DFT results

Q: What does HSE give for tetragonal Al2GaP3 (space group I-4m2) (+1% biaxial strain in the (001) plane)?
A: The calculated band gap is 2.2 eV.

Q: What does B3LYP give for CdZnSeTe (space group P3m1) (-4.5% biaxial strain in the (0001) plane)?
A: The calculated smallest direct gap is 1.051 eV, the energy relative to the unstrained cell is 35.05 meV/atom and the mean in-plane stress, positive in tension is -4.232 GPa.

Task: estimate the PET-OMAD-S (machine-learned potential) result for triclinic CuMo4 (space group P-1).
Answer: highest zone-centre vibration of the computed cell 245.9 cm⁻¹

Task: estimate the GGA-PBEsol result for CaRh3GaGe (space group P-6m2).
Answer: formation energy -0.7 eV/atom

Q: What does r²SCAN give for Ga3PAs2 (space group Imm2)?
A: The formation energy is -0.5 eV/atom.

Task: estimate the HSE result for kotulskite (PdTe) (space group P63/mmc) (-2.25% uniaxial strain along [0001], other dimensions held) (remark: without LO-TO splitting).
Answer: highest zone-center phonon frequency 204 cm-1

Q: What does HSE give for orthorhombic ordered Mg0.5Zn0.5Se (space group Pmc21)?
A: The calculated smallest direct gap is 2.942 eV and the hole mass (harmonic mean over directions) is 0.440 m_e.

Q: What does Tersoff (force field) give for wurtzite BeO (space group P63mc) (+0.75% biaxial strain in the (11-20) plane)?
A: The volume is 8 Å³/atom.
Experimentally, unstrained BeO (P63mc) has a volume of 6.90 Å³/atom (diffraction).

Q: What does r2SCAN+rVV10 give for La2NiGa3 (space group Pmm2)?
A: The density of states within about 0.2 eV of the Fermi level is 0.810 states/eV per atom.

Q: What does optB88-vdW give for tetragonal CuPd2Ta (space group I4/mmm)?
A: The formation energy is -0.3 eV/atom.

Q: What does r²SCAN give for ScCd3AlO6 (space group R3m) (at 16 GPa)?
A: The calculated band gap is 0.9 eV.

Q: What does PET-OMAD-S (machine-learned potential) give for tetragonal Ag5CuPt2 (space group I4/mmm)?
A: The transverse speed of sound in a polycrystal is 1.849 km/s and the elastic Debye temperature is 248.6 K.

Q: What does r²SCAN give for LaYAuPd (space group F-43m)?
A: The density of states within about 0.2 eV of the Fermi level is 0.712 states/eV per atom, the mean Fermi velocity is 4.968 10⁵ m/s, the Drude plasma energy (mean over directions) is 5.178 eV and the resistivity times mean free path, ρλ (mean over directions) is 10.47 10⁻¹⁶ Ω m².

Task: estimate the LDA result for triclinic O12Sc5WY (space group P1).
Answer: calculated smallest direct gap 3.282 eV

Q: What does r²SCAN give for tetragonal ordered MgS0.5Te0.5 (space group I-42d) (at 2 GPa)?
A: The volume is 27 Å³/atom.

Q: What does HSE give for cubic CTaZr3 (space group Pm-3m)?
A: The Poisson's ratio (Hill average) is 0.264, the longitudinal speed of sound in a polycrystal is 5.762 km/s, the transverse speed of sound in a polycrystal is 3.264 km/s and the elastic Debye temperature is 407.1 K.

Q: What does r²SCAN give for AuIn2Cu2Sb (space group R-3m)?
A: The formation energy is -0.1 eV/atom.

Q: What does GGA-PBEsol give for cubic CoCrFeGe (space group F-43m) (remark: doubtful)?
A: The formation energy is -0.1 eV/atom.

Task: estimate the HISS result for tetragonal BNaO4Ti (space group I-4).
Answer: calculated smallest direct gap 6.972 eV, shear modulus (Hill average) 39.50 GPa, Young's modulus (Hill average) 99.07 GPa, elastic constant C11 128.2 GPa, elastic constant C12 27.34 GPa and elastic constant C13 42.50 GPa

Task: estimate the r²SCAN result for tetragonal ordered PbSn0.5Ge0.5P2 (space group I-4) (on the lattice of Cd2SnGeP4) (remark: without LO-TO splitting).
Answer: highest zone-center phonon frequency 420 cm-1

Task: estimate the HSE result for orthorhombic ordered BaMg0.5Cd0.5Ga3 (space group C222).
Answer: density of states within about 0.4 eV of the Fermi level 0.285 states/eV per atom, highest zone-centre vibration of the computed cell 236.4 cm⁻¹ and energy of mixing from BaMgGa3 and BaCdGa3 in the I-4m2 structure 0.270 meV/atom

Task: estimate the r²SCAN result for rhombohedral H6LuRh (space group R-3m).
Answer: bulk modulus 86 GPa

Q: What does DD-RSH-CAM give for rhombohedral ordered Sc0.2In0.6Al0.2N (space group R3m) (+2% uniaxial strain along [1-100])?
A: The calculated smallest direct gap is 1.571 eV.

Q: What does GGA-PBEsol give for tetragonal AgAl2LiSe4 (space group I-4)?
A: The formation energy is -0.8 eV/atom.